Computed values

Within PBEsol, LiTiRhSi [F-43m] is found to have a volume of 13 Å³/atom. Nb3Te [Pm-3n] was studied in HSE06, where its volume equals 18 Å³/atom. Measurements on unstrained NaO3 (Imm2) find a volume of 13.33 Å³/atom (diffraction). Within r2SCAN+rVV10, NaO3 [P21] (-0.5% uniaxial strain along [001]) is found to have a volume of 13 Å³/atom. Sn3CdSe4 [P4/mmm, #123] was studied in HSE06, where its volume equals 26 Å³/atom.